Computed values

Compound; Space group; Case; Functional; Remark; Result; experiment
orthorhombic Co4Lu2GdLaSi4; Imm2; -; MACE-MPA-0 (machine-learned potential); -; bulk modulus 92 GPa; -
cubic AuNb3; Pm-3n; -; PBEsol; -; bulk modulus 202 GPa; -
hexagonal CuLaP; P6_3/mmc; -; PBEsol; -; atomic volume 19 Å^3/atom; -
CsHSe; P21/m; -; BEEF-vdW; -; atomic volume 37 Å^3/atom; -
monoclinic Al2GaN2P; Cm; -; PET-MAD-S 1.6 (machine-learned potential); -; Debye characteristic temperature from elastic data 670.0 K; -
monoclinic Sc2HgSe2Te2; C2; -; HSE06; -; theoretical minimum direct energy gap 2.053 eV; -
BaSnO3; C2/m; on the lattice of PbSnO3; r²SCAN+rVV10; -; lowest Γ-point phonon frequency excluding acoustic modes (imaginary reported as negative) 58.10 cm^-1; -
orthorhombic GeAsSe; Pnna; -; r²SCAN+D3(BJ); -; "lattice parameter a 5.082 angstrom; cell parameter along the b axis 10.18 angstrom; c lattice constant 11.91 angstrom; crystal density 4.883 g cm⁻³; mean distance to the closest neighbouring atom 2.391 angstrom; minimum first-shell distance around As 2.452 angstrom"; a = 5.062, b = 10.117, c = 11.687 Å (diffraction, on the paper's own axes), density = 5.03 g/cm³ (X-ray density, X-ray diffraction)
trigonal TiCsO6Cl; P312; -1.2% biaxial strain in the (0001) plane; r2SCAN; -; "lattice parameter a 4.839 angstrom; c lattice constant 6.728 angstrom; crystal density 3.800 g cm⁻³; mean distance to the closest neighbouring atom 1.848 angstrom; minimum first-shell distance around Cl 1.667 angstrom; longest center-to-vertex distance in the Cl coordination polyhedron 1.667 angstrom"; -
PoTeSe4; P2/m; +3.6% shear strain between [100] and [010]; PET-MAD-S 1.6+D3(BJ) (machine-learned potential); -; lowest Γ-point phonon frequency excluding acoustic modes (imaginary reported as negative) 19.67 cm^-1; -
TiAuZnGa; Pmmm; -; PBEsol+DMFT; -; "maximum dynamically screened moment of a d shell in the paramagnetic state 0.234 μ_B; largest unscreened (instantaneous) d-shell local moment 1.700 μ_B; quasiparticle mass renormalization 1.204"; -
monoclinic Sn2CdBaSe4; C2/m; on the lattice of PbCdSn2Se4; HSE06; -; theoretical minimum direct energy gap 1.495 eV; -
orthorhombic MgCa4Te4S; Immm; -; HSE06; -; "crystal density 4.098 g cm⁻³; mean distance to the closest neighbouring atom 2.987 angstrom; lattice parameter a 4.283 angstrom; cell parameter along the b axis 6.292 angstrom; c lattice constant 21.86 angstrom; average bond length from S to its 6 closest atoms 2.952 angstrom"; -
hexagonal TlY2CsSe4; P-6m2; +1% uniaxial strain along [0001]; PBEsol; -; "total energy per atom referenced to zero strain 0.579 meV per atom; uniaxial stress (tension positive) 0.634 GPa"; -
trigonal HfSnS2Se2; P3m1; -; r²SCAN+rVV10; -; theoretical energy gap 0.8 eV; -
tetragonal GaAlTe5; I-4; -; PBEsol; -; atomic volume 30 Å^3/atom; -
ε-Fe2N-type V2C; -; -; PET-OMat-S (machine-learned potential); -; formation energy from the elements -0.5 eV/atom; V2C (phase not stated): formation enthalpy = -147.5 kJ/mol (298 K)
hexagonal W3Hf3Ge2Si; P-62m; -; PBEsol; -; bulk modulus 200 GPa; -
monoclinic Sc3YO8; Cm; +1.6% biaxial strain in the (010) plane; HSE06; -; theoretical minimum direct energy gap 5.367 eV; -
AlIrZn2; I-4m2; -; PBEsol; -; "second-order elastic constant C13 117.5 GPa; second-order elastic constant C33 279.7 GPa; second-order elastic constant C44 96.34 GPa; intraband plasma frequency ωp (isotropic average) 4.883 eV; basal-plane Drude plasma energy ħω_p 5.262 eV; ωp ∥ c 4.020 eV"; -
orthorhombic AsF3; Pna2_1; at 3 GPa; HSE06+D3(BJ); -; theoretical energy gap 6.6 eV; -
cubic GaPdHfLi; F-43m; on the lattice of LiTiPdGa; PBEsol; without LO-TO splitting; highest Γ-point phonon frequency 444 cm^-1; -
rhombohedral InTlSr2Br6; R3; -; PBEsol; -; ε(0) 10; -
rhombohedral GeSi8C; R3m; -; HSE06; without LO-TO splitting; highest Γ-point phonon frequency 759 cm^-1; -